Simulation summary

With PBEsol, we obtain for α-cristobalite silicon(IV) oxide (#92) a static dielectric constant ε_0 of 4. In the lab, it shows a static permittivity of 3.81 (cristobalite, ceramic, microwave frequency).

With PBEsol, we obtain for cubic perovskite CsHgF₃ (#221) a static dielectric constant ε_0 of 15.

With PBE, we obtain for barium metaantimonate (BaSb₂O₆) (#162) a static dielectric constant ε_0 of 10.

Calculations on K₂VAsO₆ (#225) (at 9 GPa) with PBE (remark: doubtful) yield a static dielectric constant ε_0 of 534.

With PBE, we obtain for NaF₂H (#166) a static dielectric constant ε_0 of 5.

With PBEsol, we obtain for CdZn₃Te₄ (#156) (-1.2% biaxial strain in the (0001) plane) (remark: doubtful) a static dielectric constant ε_0 of 11.

With PBEsol, we obtain for silver(I) sulfide (Ag₂S) (#11) (remark: doubtful) a static dielectric constant ε_0 of 14. When Ag2S (P21/c) is measured, the static permittivity is 10 (300 K).

Calculations on BaPbTi2O6 (Pmm2) with PBE yield a static dielectric constant ε_0 of 41.

Calculations on zinc telluride (ZnTe) (#216) (-0.5% biaxial strain in the (001) plane) with PBE (remark: doubtful) yield a static dielectric constant ε_0 of 12. Measurements on unstrained ZnTe (zincblende, F-43m) find a static permittivity of 10.4.

Calculations on YIn₂N₃ (#71) with PBEsol (remark: doubtful) yield a static dielectric constant ε_0 of 43.

Calculations on chalcopyrite AgGaS2 (I-42d) with PBEsol (remark: doubtful) yield a static dielectric constant ε_0 of 10. Experiment gives it a static permittivity of 8.41 (average over crystal directions).

With PBEsol, we obtain for ScInN₂ (#65) (remark: doubtful) a static dielectric constant ε_0 of 45.

Calculations on InGaAl2N4 (I-4) (-1.2% uniaxial strain along [100]) with r2SCAN+D3(BJ)-ATM yield a static dielectric constant ε_0 of 9.

With PBE, we obtain for LiBiTe2 (R-3m) (remark: doubtful) a static dielectric constant ε_0 of 120.

With PBEsol, we obtain for LuScO3 (P3m1) a static dielectric constant ε_0 of 23.

Calculations on zinc-blende boron monoarsenide with PBEsol yield a static dielectric constant ε_0 of 10.